First-principles data

## C3I6 (space group P-1, triclinic), on the lattice of C3Br6
HSE06+D3(BJ) results
calculated direct band gap: 1.207 eV

## NaCu3S2 (space group R-3m, rhombohedral)
DFT (PBEsol) results
DOS near E_F (about ±0.2 eV): 0.100 states/eV per atom

## KLi2AcBi2 (space group P-3m1)
hybrid DFT (HSE06) results
calculated direct band gap: 1.338 eV

## NaCdI3 (space group R-3, rhombohedral), +2% biaxial strain in the (0001) plane
vdW-DF2 results
V/N: 40.5 A^3/atom

## Zn2Hg2SSe3 (space group P3m1), +2.4% biaxial strain in the (0001) plane
PET-MAD-S 1.6 (machine-learned potential) results
elastic strain energy: 8.421 meV/atom
⟨σ_∥⟩ (tension positive): 2.180 GPa

## C3H5N9 (space group P-1, triclinic), +1% biaxial strain in the (001) plane
HSE06+D3 results
longest center-to-vertex distance in the N coordination polyhedron: 1.438 Å
strain component in the direction normal to (001): -0.885 %

## Sc2MnCdC (space group P4/mmm, tetragonal), on the lattice of Sc2MnAuC
DFT (PBEsol) results
net magnetization: 0.00 Bohr magnetons per atom

## HfPt6Ge6 (space group P6/mmm, hexagonal)
DFT (PBEsol) results
V/N: 16.5 A^3/atom

## ordered LiAlSe0.5S1.5 (space group Fmm2, orthorhombic), P1 order with 67% unlike pairs
DFT (PBEsol) results
remark: doubtful: it relaxed to a cell whose proportions differ from the given one's by over 8%
energy per atom referenced to the C2 atomic arrangement: 21.71 meV/atom

## VPd2Au (space group Cmcm)
DFT (r2SCAN) results
remark: not the ground state
net magnetization: 0.47 Bohr magnetons per atom

## Nb8Ga (space group I4/mmm, tetragonal)
DFT (PBEsol) results
DOS near E_F (about ±0.2 eV): 0.953 states/eV per atom

## Y4Pt3Ga (space group Pmm2, orthorhombic), +1% biaxial strain in the (001) plane
HISS+SOC results
V/N: 22.7 A^3/atom

## C16H8N2 (space group P-1, triclinic), at 2 GPa
HSE06+D3 results
V/N: 9.3 A^3/atom
experiment: C16H8N2 (P-1) at ambient pressure: volume 10.38 Å³/atom (103 K, diffraction)

## HfMo2VN4 (space group Cm, monoclinic)
DFT (r2SCAN) results
remark: doubtful: the cells may differ in a second way, such as a distortion that only some of them made, so their differences needn't come from the stated change
DOS near E_F (about ±0.4 eV): 0.359 states/eV per atom

## Sr2GaTaO6 (space group I4/m, tetragonal)
DFT (PBEsol) results
remark: without LO-TO splitting
top zone-centre optical mode: 836 cm-1

## Ti2RuNiBi2 (space group I-42d, tetragonal)
DFT (PBEsol) results
harmonic mean of the directional hole effective masses: 0.714 m_0

## MnCoNi2 (space group Pmmm, orthorhombic), +1.5% biaxial strain in the (001) plane
DFT (PBEsol) results
V/N: 10.9 A^3/atom

## Ga6NP5 (space group P3m1, trigonal), -0.5% biaxial strain in the (0001) plane
DFT (r2SCAN) results
elastic strain energy: 0.636 meV/atom
⟨σ_∥⟩ (tension positive): -1.072 GPa

## Pt3RuNi4 (space group Pmm2, orthorhombic)
AM05 results
remark: doubtful: it includes the strain energy of another functional's geometry
formation energy from the elements: 0.01 eV atom⁻¹

## CaIn2O4 (space group R-3m, rhombohedral)
r2SCAN+rVV10 results
harmonic mean of the directional hole effective masses: 1.881 m_0

## C6F15P (space group R-3, rhombohedral), at 3 GPa
HSE06+D3 results
V/N: 11.0 A^3/atom
experiment: C6F15P (R-3) at ambient pressure: volume 12.85 Å³/atom (100 K, diffraction)

## Ti4GeC2P (space group P-6m2, hexagonal), +0.5% uniaxial strain along [11-20]
MS-B86bl results
DOS near E_F (about ±0.2 eV): 0.376 states/eV per atom

## CsVCl6 (space group R-3m, rhombohedral)
SevenNet-0 (machine-learned potential) results
formation energy from the elements: -1.36 eV atom⁻¹

## Co2Sn3 (space group P-3m1, trigonal)
DFT (LDA) results
formation energy from the elements: -0.10 eV atom⁻¹